When NiMo6S8 in R-3 is calculated with SevenNet-l3i5 (machine-learned potential), the volume is 17.9 Å³ per atom.

When VTaTi2Ge2Si6 in C2 is calculated with GGA-PBEsol, the volume is 14.0 Å³ per atom.

When CdSb2TiS6 in R3 is calculated with PBEsol+U, the volume is 22.2 Å³ per atom.

When silver indium diselenide in P4/nmm (+3% biaxial strain in the (001) plane) is calculated with GGA-PBEsol, the volume is 22.5 Å³ per atom. Experimentally, unstrained AgInSe2 (I-42d) has a volume of 27.00 Å³/atom (diffraction).

When AlGa5N6 in R3 is calculated with r²SCAN+rVV10, the volume is 11.1 Å³ per atom.

When Hf3Zr3Al6C10 in P3m1 (at 10 GPa) is calculated with r²SCAN, the volume is 11.5 Å³ per atom.

When Pd3Co3FeMn in P4mm is calculated with MACE-MPA-0 (machine-learned potential), the volume is 13.4 Å³ per atom.

When trigonal tellurium is calculated with GGA-PBE, the volume is 34.8 Å³ per atom. As measured, it has a volume of 33.94 Å³/atom (diffraction).

We ran PET-OMAD-S (machine-learned potential) on ZrTi2Zn2Sn2 in Fmmm (-2% biaxial strain in the (010) plane) and found that its volume is 17.4 Å³ per atom.

We ran PET-MAD-S 1.6 (machine-learned potential) on CuAl2-type RhZr2 and found that its volume is 19.9 Å³ per atom.

When MnCa3O4 in C2/m (+0.5% biaxial strain in the (010) plane) is calculated with GGA-PBEsol, the volume is 12.9 Å³ per atom.

We ran WC on sederholmite (nickel(II) selenide) (at 3 GPa) and found that its volume is 14.9 Å³ per atom. In experiments on NiSe (P63/mmc) at ambient pressure, the volume is 15.55 Å³/atom (diffraction).

When CdZnSSe in R3m is calculated with PET-MAD-S 1.6 (machine-learned potential), the volume is 24.0 Å³ per atom.

When nickel monoaluminide in R-3m (-1.6% uniaxial strain along [1-100]) is calculated with MEAM (force field), the volume is 12.8 Å³ per atom. In experiments on unstrained NiAl (Pm-3m), the volume is 11.96 Å³/atom (diffraction).

When WHf4 in P-3m1 (at 0.5 GPa) is calculated with LDA, the volume is 19.8 Å³ per atom.

When 4H-silicon carbide (+0.5% biaxial strain in the (10-10) plane) is calculated with MACE-MPA-0 (machine-learned potential), the volume is 10.7 Å³ per atom. Experiment gives unstrained SiC (R3m) a volume of 10.36 Å³/atom (diffraction).